- BiYO2Te (space group I4mm), neutral Bi vacancy defect (VBi), 25-atom supercell, elemental reference states: LDA defect formation energy 3.4 eV
- SnGeSi4 (space group Imm2), (100) facet, 4.0-Å-thick slab passivated with hydrogen: PBEsol ionization potential 4.8 eV
- Mg2CdZnO4 (space group P4/mmm), neutral F interstitial, 32-atom cell: PBE+D3 (remark: doubtful) net spin moment of the cell 0.371 μB, largest spin moment on one atom 0.160 μB
- PdPTe (space group Cm): LDA density of states within about 0.4 eV of the Fermi level 0.415 states/eV per atom
- tungstenite (tungsten disulphide) (space group P63/mmc), N at the S position (NS), 25% N-doped, under +3% (0001) epitaxial strain: LDA+SOC calculated gap between filled and empty levels 0.000 eV
- wurtzite aluminum nitride, Ge at the Al position (GeAl), (0001)-oriented, in-plane biaxial strain of +2.4%, 1 of 36 sites doped: PBEsol (remark: doubtful: the moment doesn't fit the electron count, so bands are partly filled on this k-mesh) net spin moment of the cell 0.778 μB, largest spin moment on one atom 0.110 μB
- MoCrB4 (space group R-3m): PBE lattice constant a 2.972 Å, lattice constant c 40.17 Å
- chalcopyrite copper indium sulfide: PET-OMAD-S (machine-learned potential) volume 21 Å³ per atom [lab value: volume = 21.04 Å³/atom (diffraction)]
- BaSrSi4 (space group C2221), (110) facet, 20.0-Å-thick slab: r2SCAN surface energy 0.9 J/m²
- Pt3PdSi4 (space group Pm), neutral Pd vacancy, 32-atom cell: r2SCAN mean outward shift of the defect site's first shell of neighbours -0.105 Å, largest shift of a host atom 0.255 Å
- BaHfS3 (barium hafnium sulfide) (space group P3m1): PET-OMat-S (machine-learned potential) volume 26 Å³ per atom
- Si2GeN4 (space group P21/m), C at the N position (CN) (site 2 of 4), 1 of 16 replaced: PBEsol lattice constant a 7.769 Å, lattice constant b 2.984 Å, lattice constant c 7.767 Å, mean distance from the doped site to its 3 nearest neighbours 1.840 Å, change in volume per atom 1.254 %
- CaHgAs (space group P-62m): PBEsol density of states within about 0.4 eV of the Fermi level 0.385 states/eV per atom
- orthorhombic platinum monogermanide: PBE density of states within about 0.2 eV of the Fermi level 0.242 states/eV per atom
- In4TeSe2S (space group P3m1): r2SCAN+rVV10 calculated widest gap near the Fermi level 0.640 eV, calculated gap between filled and empty levels 0.640 eV
- Heusler Ni2MnSn (space group Fm-3m), (110) facet, 6.3-Å-thick slab: PBE density of states within about 0.2 eV of the Fermi level 0.583 states/eV per atom, spin polarisation near the Fermi level -14.31 %, largest spin moment on one atom 4.004 μB
- CdPbSe2 (space group P4/mmm): PBE density 7.355 g/cm³, mean distance to the nearest neighbour 2.994 Å, mean distance from Pb to its 6 nearest neighbours 2.998 Å, mean distance from Cd to its 6 nearest neighbours 2.998 Å
- Na5MgAg2O4 (space group P1), middle dopant pair: PET-OMAD-S (machine-learned potential) interaction energy of the pair (negative for attraction) 0.648 eV
- GaAl3As3Sb (space group Cm): LDA (remark: without LO-TO splitting) top optical phonon 360 cm⁻¹
- tetragonal zirconium trialuminide: PBE (remark: doubtful: it includes the strain energy of another functional's geometry) energy of formation -0.5 eV per atom [lab value: formation enthalpy = -0.5348 eV/atom (D023 tetragonal (tI16), 298 K, solution calorimetry in liquid Al)]
- TiSnSe4 (space group Imma): PBEsol density of states within about 0.4 eV of the Fermi level 0.372 states/eV per atom
- SnGe2Si3N8 (space group Pm), neutral N vacancy (site 1 of 8), 28-atom cell: PBEsol net spin moment of the cell 0.957 μB, largest spin moment on one atom 0.202 μB
- CaSn (space group Cmcm), (100) surface, 7.2 Å film: PBE (remark: doubtful) density of states within about 0.2 eV of the Fermi level 0.448 states/eV per atom
- Cu2O (dicopper oxide) (space group P42/nnm), biaxially strained by +0.8% in the (001) plane: PBEsol lattice constant a 4.283 Å, lattice constant c 4.142 Å